wurtzite GaP (space group P63mc), -2.4% uniaxial strain along [0001]
functional: MACE-MPA-0 (machine-learned potential)
volume: 20.7 Å³/atom
measured: unstrained GaP (F-43m): volume = 20.24 Å³/atom (diffraction)

HfNbN2 (space group P-6m2)
functional: PBEsol
volume: 11.1 Å³/atom